compound & symmetry & case & experimental value & method & remark & result \\
\hline
Zr2VTe6 & - & neutral Te vacancy (next to 1 V and 2 Zr) in a sheet, 27-atom cell & - & PBEsol & doubtful & total spin magnetic moment of the cell 4.874 μ_B \\
YScN$_2$ & I4$_1$/amd & (110) facet, 6.6-Å-thick slab & - & HSE06 & - & VBM depth below vacuum 3.6 eV \\
titanium disulphide (TiS$_2$) & P6$_3$mc & ultrathin sheet, 5L & - & HSE06+D3 & doubtful & VBM depth below vacuum 6.2 eV \\
ZrSSe & Pnma & (010) facet, 5.8-Å-thick slab & - & PBEsol & - & surface energy 1.0 J m⁻² \\
BaYPt$_2$P$_2$ & P$\bar{3}$m1 & (11$\bar{2}$0) facet, 10.3-Å-thick slab & - & HSE12s & doubtful: it includes the strain energy of another functional's geometry & surface energy 1.2 J m⁻² \\
BaRhPdSb$_2$ & P4/nmm & (100) facet, 4.7-Å-thick slab & - & optB88-vdW & - & electron work function 3.1 eV \\
PdAu$_2$Ag$_5$ & Pbam & - & - & WC & - & N(E) within ~0.4 eV of E$_F$ 0.289 states/eV per atom \\
KMgBi & P4/nmm & neutral vacancy on the K sublattice (VK), pure-element reservoirs, 24-atom supercell & - & PBEsol & - & E$_{form}$ 1.7 eV \\
ScZrRh$_2$ & P4/mmm & substitutional Ti on the Sc site (TiSc), substituted fraction x = 1/8 & - & r2SCAN+SOC & - & N(E) within ~0.4 eV of E$_F$ 0.760 states/eV per atom \\
Ni$_8$P & I4/mmm & (100) facet, 10.9-Å-thick slab & - & r²SCAN & - & N(E) within ~0.2 eV of E$_F$ 0.940 states/eV per atom; degree of spin polarisation around E$_F$ -60.77 %; max. atomic spin moment m$_s$ 0.999 μ_B \\
potassium tetrafluoroargentate (KAgF$_4$) & I4/mcm & neutral vacancy on the Ag sublattice (VAg), 24-atom supercell & - & DD-r2SCANH & doubtful & calculated maximum gap around the Fermi energy 3.253 eV \\
HfO2 & P42/nmc & - & HfO2 (PbCl2 type, Pnma): bulk modulus 340 GPa & SevenNet-l3i5 (machine-learned potential) & - & bulk elastic modulus 174 GPa \\
HgZnS$_2$ & Pmn2$_1$ & (100) facet, 9.8-Å-thick slab & - & r²SCAN & - & EA 4.4 eV \\
zirconium(IV) oxide (ZrO$_2$) & Pca2$_1$ & substitutional Sb on the Zr site (SbZr), substituted fraction x = 1/16 & undoped ZrO2 (P21/c): band gap 5.5 eV & r2SCAN+D3(BJ)-ATM & - & calculated maximum gap around the Fermi energy 2.089 eV; calculated energy gap between occupied and unoccupied states 0.607 eV \\
Zr$_2$Mn$_3$Ge$_4$ & Fmmm & - & - & r²SCAN & - & net spin moment 0.6 Bohr magnetons per atom \\
CaPd$_4$P$_2$ & P4$_2$/mnm & substitutional La on the Ca site (LaCa), substituted fraction x = 1/4 & - & AM05 & - & N(E) within ~0.4 eV of E$_F$ 0.537 states/eV per atom \\